Computed values

At the AM05 level, Na1 Ni1 O2 in P2₁/c (+3% (001) biaxial strain, out-of-plane dimension fixed) shows a largest spin moment on one atom of 0.701 μB. Experiment gives unstrained Na1 Ni1 O2 (monoclinic Jahn-Teller distorted layered structure, C2/m) an ordered moment of 1 μB (powder, for Ni, neutron diffraction).